compound, symmetry, system, method, remark, result, lab value
AlCu2GaS4, I-4, -, DFT (PBE), -, lowest optical phonon at the zone centre (negative if imaginary) 79.17 cm⁻¹, -
Al2Mn2PbSi, P4mm, spin-unpolarized, rSCAN, doubtful: it includes the strain energy of another functional's geometry, energy relative to the ferromagnetic start 450.2 meV per Mn atom, -
trisilver phosphide, Pmm2, -, DFT (PBEsol), -, lowest optical phonon at the zone centre (negative if imaginary) 17.37 cm⁻¹, -
platinum(IV) sulfide, P-3m1, -, PET-OMat-S+D3(BJ) (machine-learned potential), -, lowest optical phonon at the zone centre (negative if imaginary) 290.8 cm⁻¹, -
GaNi4V, P6_3mc, -, DFT (PBE), -, magnetic moment 0.28 μB per atom, -
In2Ni9Sm, P4/mbm, -, DFT (PBE), -, formation energy -0.21 eV per atom, -
Hf2TiSe6, R-3, +2.4% uniaxial strain along [11-20], PBE+D3(BJ), -, lattice constant a 6.331 Å; lattice constant c 17.92 Å; density 6.941 g/cm³; mean distance to the nearest neighbour 2.601 Å; shortest distance from Ti to its first shell of neighbours 2.580 Å; longest distance from Ti to its first shell of neighbours 2.598 Å, -
Fe3Pt2Ni3, P4mm, "-4.5% uniaxial strain along [110], other dimensions held", DFT (PBEsol), -, "density of states within about 0.2 eV of the Fermi level 0.959 states/eV per atom; spin polarisation near the Fermi level -33.03 %; largest spin moment on one atom 2.710 μB; energy relative to the unstrained cell 35.31 meV/atom; uniaxial stress, positive in tension -21.76 GPa", -
CMoSnTa, Pmm2, -, DFT (PBE), -, volume 18.6 Å³ per atom, -
dihafnium nitride, P4_2/mnm, -, DFT (PBE), -, density of states within about 0.2 eV of the Fermi level 0.417 states/eV per atom, -
LiO4I, -, sheet, LAK, -, electron affinity 5.58 eV, -
rock-salt HfC, Fm-3m, -, DFT (PBE), without LO-TO splitting, highest zone-center phonon 426 cm⁻¹, -
ordered Ge0.5Si0.5O2, C2, -1% [001] uniaxial strain, PET-OMat-S (machine-learned potential), -, "energy relative to the unstrained cell 0.394 meV/atom; uniaxial stress, positive in tension -0.788 GPa", -
cubic argentous oxide, Pn-3m, -, hybrid DFT (HSE06), -, calculated band gap 1.11 eV, band gap 1.46 eV
chalcopyrite copper gallium selenide, -, -, DFT (PBE), -, calculated band gap 0.00 eV, "band gap 1.73 eV (chalcopyrite, low temperature)"
CdCuO4Pb2, P4/mmm, -, MACE-MPA-0 (machine-learned potential), -, volume 17.0 Å³ per atom, -
Ba2MnFeO6, P4/mmm, -2.4% uniaxial strain along [100], DFT (PBEsol), -, volume 11.8 Å³ per atom, -
CoRu, P3m1, -, revPBE, -, magnetic moment 0.58 μB per atom, -
InB2N2Sb, P3m1, -, r2SCAN+D3(BJ), -, lattice constant a 2.788 Å; lattice constant c 10.72 Å; density 6.590 g/cm³; mean distance to the nearest neighbour 1.872 Å; shortest distance from N to its first shell of neighbours 1.611 Å; longest distance from N to its first shell of neighbours 1.669 Å, -
LaZn, Pm-3m, -, DFT (PBE), -, density of states within about 0.2 eV of the Fermi level 1.067 states/eV per atom; mean Fermi velocity 4.010 10⁵ m/s; shear modulus (Hill average) 25.77 GPa; Young's modulus (Hill average) 65.35 GPa; elastic constant C11 68.89 GPa; elastic constant C12 35.96 GPa, -
Mg5ZnO6, C2/m, +0.75% biaxial strain in the (010) plane, revPBE+D3(BJ), -, electron effective mass 0.32 electron masses, -
GeHf2Si3Zr2, Pm, -, DFT (PBEsol), -, shortest distance from Zr to its first shell of neighbours 2.672 Å; longest distance from Zr to its first shell of neighbours 2.960 Å, -
MoO9Re2, P4/mmm, under biaxial strain of +2% in the (100) plane, DFT (PBEsol), -, "mean in-plane stress, positive in tension 11.81 GPa", -
sodium niobium oxide, R3m, under biaxial strain of +1.5% in the (0001) plane, GW (G0W0 from PBE), -, calculated smallest direct gap 4.988 eV, "unstrained NaNbO3 (Pbcm): smallest direct gap 4.45 eV (295 K, spectroscopic ellipsometry)"
Ge2N8SiSn3, Pm, -, AM05, -, calculated smallest direct gap 0.914 eV, -
N2TaV, P-6, -0.75% [0001] uniaxial strain, SevenNet-0 (machine-learned potential), -, "energy relative to the unstrained cell 0.591 meV/atom; uniaxial stress, positive in tension -2.448 GPa", -
In3O6Sc, R3, "ε_biax = -2.25% in the (0001) plane, all other strains zero", DFT (PBE), -, "energy relative to the unstrained cell 17.45 meV/atom; mean in-plane stress, positive in tension -9.884 GPa", -
ZnNiB, Pmn21, -, DFT (PBE), -, density of states within about 0.2 eV of the Fermi level 0.352 states/eV per atom, -
AgBaGeLiSe4, I-4, +2% [001] uniaxial strain, DFT (r2SCAN), -, lowest optical phonon at the zone centre (negative if imaginary) 37.26 cm⁻¹, -
hexagonal tungstic oxide, P6/mmm, at p = 3 GPa, DFT (r2SCAN), -, electron effective mass 0.28 electron masses, "WO3 (P21/c) at ambient pressure: electron mass 0.9 m_e (298 K, approximate value)"
Pt3Rb2S4, Fmmm, -, DFT (PBEsol), -, volume 24.7 Å³ per atom, volume 25.59 Å³/atom (diffraction)
B3 beryllium selenide, -, -, DFT (PBE), -, energy relative to the wurtzite structure -6.05 meV/atom, -